Simulation summary

Tl2InTaS4 in I-42m / r²SCAN+rVV10 / volume: 27.6 Å^3/atom
lithium indium iodide (LiInI) in C2/m, no. 12 / r²SCAN+rVV10 / volume: 28.5 Å^3/atom
BaPd2Bi2 in P4/nmm / DFT (PBEsol) / volume: 25.7 Å^3/atom
NaSbF₄ in P2/c, no. 13 / DFT (r2SCAN) / volume: 17.6 Å^3/atom; vs measured: NaSbF4 (P21/c): volume = 15.83 Å³/atom (diffraction)
Zr2Ir in I4/mcm / DFT (r2SCAN) / volume: 20.4 Å^3/atom
K₇Nb₆SbO₂₁ in R3̄m, no. 166, spin-unpolarized / DFT (r2SCAN) / volume: 12.7 Å^3/atom
LaY2Si2 in Cmmm / DFT (r2SCAN) / volume: 25.7 Å^3/atom
calcium germanide (CaGe) in Cmcm, no. 63 / DFT (r2SCAN) / volume: 24.6 Å^3/atom
Al₄CrO₅(OH)₅ in Cmc2₁, no. 36 / r²SCAN+rVV10 / volume: 8.1 Å^3/atom
TiOF2 in I4cm / DFT (r2SCAN) / volume: 13.9 Å^3/atom
lithium aluminum silicide (LiAlSi) in F4̄3m, no. 216 / DFT (r2SCAN) / volume: 17.4 Å^3/atom; vs measured: volume = 17.38 Å³/atom (diffraction)
Ti₂NCl₂ in R3̄m, no. 166 / rev-vdW-DF2 / volume: 15.2 Å^3/atom
yttrium tin boride (Y₃SnB) in Pm3̄m, no. 221 / r²SCAN+rVV10 / volume: 25.1 Å^3/atom
HoAlSiO in P4/nmm, no. 129 / DFT (r2SCAN) / volume: 17.2 Å^3/atom
SrBC3N3 in R-3c / DFT (r2SCAN) / volume: 14.2 Å^3/atom
NaTiO(BO₃) in Pnma, no. 62 / DFT (r2SCAN) / volume: 10.9 Å^3/atom